Calculated properties

WMo₂CrN₄ (space group P3m1, trigonal), uniaxially strained by -4.5% along [0001] by PET-OMat-S (machine-learned potential) → strain energy 39.84 meV atom⁻¹, uniaxial stress σ (positive in tension) -29.91 GPa
BST50 (BaSrTi₂O₆) (space group P4/mmm, tetragonal) by PET-OMat-S (machine-learned potential) → average volume per atom 13 Å3/atom
Ga3Ge (space group P63/mmc) by PBE → average volume per atom 19 Å3/atom
SnSi₃O₈ (space group C2, monoclinic) by PBE → electron effective mass m* 0.76 m_e
NaAgO (space group F4̄3m, cubic) by AM05 (remark: doubtful: it includes the strain energy of another functional's geometry) → ΔE relative to I4/mmm 325.5 meV atom⁻¹
tetragonal perovskite barium titanate, under biaxial strain of +0.75% in the (100) plane by rigid-ion Morse (force field) (remark: doubtful) → strain energy 0.912 meV atom⁻¹, ⟨σ∥⟩ (tension positive) 1.507 GPa
HAlO₂ (space group Pmn2₁, orthorhombic) by MACE-MPA-0+D3(BJ) (machine-learned potential) → average volume per atom 7 Å3/atom; vs lab value: volume 7.05 Å³/atom (diffraction)
Ta₅NbN₆ (space group Cm, monoclinic), external pressure of 5 GPa by SCAN → theoretical band gap 0.0 eV
Ge₃Sn (space group P6₃mc, hexagonal) by SevenNet-l3i5 (machine-learned potential) → average volume per atom 26 Å3/atom
Pb3Se2Te (space group P-3m1), +1.5% biaxial strain in the (0001) plane, other dimensions held by MACE-MPA-0 (machine-learned potential) (remark: without LO-TO splitting) → highest phonon wavenumber at q = 0 (without LO–TO splitting) 162 cm^-1
SnHfO4 (space group P-421m), -1.5% uniaxial strain along [110] by r2SCAN → unit cell dimension a 4.753 Å, lattice constant c 6.468 Å, volumetric mass density 8.210 g/cm3, mean nearest-neighbour distance 2.051 Å, minimum first-shell distance around O 2.033 Å, longest O bond length in the first coordination shell 2.091 Å
Ba2MgBr6 (space group P-3m1) by PW91 (remark: doubtful: it includes the strain energy of another functional's geometry) → E_form -2.0 eV per atom
zinc-blende CdSe (space group F-43m) by r2SCAN → shear modulus (VRH average) 15.35 GPa, isotropic Young's modulus in the Voigt–Reuss–Hill (VRH) scheme 41.95 GPa, elastic modulus C11 63.72 GPa, elastic modulus C12 46.63 GPa, elastic modulus C44 22.71 GPa; vs lab value: CdSe (F-43m): Young's modulus 53 GPa (film, on GaSb (211)B substrate, nanoindentation); CdSe (P63mc): shear modulus 15.3 GPa
SnCdTeSe (space group P1, triclinic), lattice parameters set to SnGeTeSe values by PBE → mean nearest-neighbour distance 2.851 Å, Cd-site bond distance averaged over the first neighbor shell 2.797 Å
anatase-type zirconia (space group I4₁/amd, tetragonal) by r2SCAN → average volume per atom 14 Å3/atom; vs lab value: ZrO2 (P21/c): volume 11.72 Å³/atom (diffraction)
TiSi₃O₈ (space group P3, trigonal), external pressure of 1.5 GPa by WC → directionally averaged hole effective mass (harmonic mean) 1.880 m_e
CsPbClI₂ (space group Pmmm, orthorhombic), external pressure of 1 GPa by HSE06 → theoretical smallest direct gap 3.120 eV
MgDy (space group Pm3̄m, cubic) by PBEsol → magnetic moment 2.4 μB per atom
CdZnSeTe (space group Pmm2, orthorhombic), under biaxial strain of -2.4% in the (100) plane by r2SCAN → lowest Γ-point phonon frequency excluding acoustic modes (imaginary reported as negative) 47.05 cm^-1
NbRu2Al (space group Fm-3m) by optB88-vdW → electronic density of states near the Fermi level (within about 0.2 eV) 0.071 states/eV per atom, shear modulus (VRH average) 114.5 GPa, isotropic Young's modulus in the Voigt–Reuss–Hill (VRH) scheme 295.0 GPa, elastic modulus C11 399.2 GPa, elastic modulus C12 148.2 GPa, elastic modulus C44 107.8 GPa
HfPtSe₃Te (space group P3m1, trigonal), (0001) biaxial strain, ε∥ = +2%, ε⊥ = 0 by optB88-vdW → strain energy 9.116 meV atom⁻¹, ⟨σ∥⟩ (tension positive) 2.774 GPa
R8 Si (space group R-3) by r2SCAN → shear modulus (VRH average) 70.87 GPa, isotropic Young's modulus in the Voigt–Reuss–Hill (VRH) scheme 167.2 GPa, elastic modulus C11 195.9 GPa, elastic modulus C12 38.87 GPa, elastic modulus C13 40.82 GPa, elastic modulus C33 153.5 GPa; vs lab value: Si (Fd-3m): shear modulus 65.97 GPa (298 K, quasi-isotropic), Young's modulus 170 GPa
MnSe (space group R-3m), -1.5% biaxial strain in the (0001) plane by PBEsol → largest atomic spin magnetic moment 4.043 μB
half-Heusler IrMnSb by PBE → electronic density of states near the Fermi level (within about 0.2 eV) 0.425 states/eV per atom, ⟨vF⟩ 4.350 10⁵ m/s, spin polarisation near the Fermi level 70.58 %, largest atomic spin magnetic moment 3.145 μB
TiNb₂Mo₅ (space group Cm, monoclinic) by r2SCAN → electronic density of states near the Fermi level (within about 0.2 eV) 0.656 states/eV per atom
Sn₂Cd₂SeTe₃ (space group Pmm2, orthorhombic) by RPBE → electronic density of states near the Fermi level (within about 0.2 eV) 0.202 states/eV per atom
GaSc₄N₅ (space group R3m, rhombohedral) by optB86b-vdW → electron effective mass m* 0.31 m_e
Ti₃Pt₃Ge₂Si (space group P3m1, trigonal), (0001) biaxial strain, ε∥ = +1%, ε⊥ = 0 by PBEsol → theoretical smallest direct gap 1.333 eV
rutile vanadium dioxide (space group P4₂/mnm, tetragonal) by CHGNet 0.3.0 (machine-learned potential) (remark: doubtful: it relaxed to a cell whose proportions differ from the given one's by over 8%) → average volume per atom 10 Å3/atom; vs lab value: volume 9.77 Å³/atom (diffraction)
In2Ga2Se3Te (space group P3m1) by PBE+D3(BJ) → average volume per atom 28 Å3/atom
TiVMoN₃ (space group P3m1, trigonal), external pressure of 6 GPa by PBEsol → average volume per atom 9 Å3/atom
GeBi₂Te₄ (space group R3m, rhombohedral) by rVV10 → E_form -0.2 eV per atom; vs lab value: GeBi2Te4 (alloy, R-3m): formation enthalpy -114 kJ/mol (quantitative DTA)